DFT results

We ran DFT-HSE06 on a two-dimensional crystal of CdI2-type HfSe2 (4 monolayers) and found that its theoretical smallest valence-to-conduction band gap at the same k-point is 2.164 eV. As measured, bulk HfSe2 (1T, P-3m1) has a smallest direct gap of 2.02 eV (reflectivity).
When ZnSe(110) (slab thickness = 16.2 Å) is calculated with DFT-HSE06, the theoretical smallest valence-to-conduction band gap at the same k-point is 2.609 eV. Experiment gives bulk ZnSe (F-43m) a band gap of 2.8 eV (bulk).
We ran HSE06@PBE on zinc-blende CdSe(110) [F-43m] (slab thickness = 4.3 Å) and found that its theoretical smallest valence-to-conduction band gap at the same k-point is 2.705 eV. In the lab, bulk CdSe (zincblende, F-43m) shows a band gap of 1.7 eV (300 K).
When ferroelectric LiNbO3(11-20) [R3c] (slab thickness = 10.4 Å) is calculated with HSE06@PBE, the theoretical smallest valence-to-conduction band gap at the same k-point is 5.038 eV. Experimentally, bulk LiNbO3 (R3c) has a smallest direct gap of 3.8 eV (single crystal, optical absorption).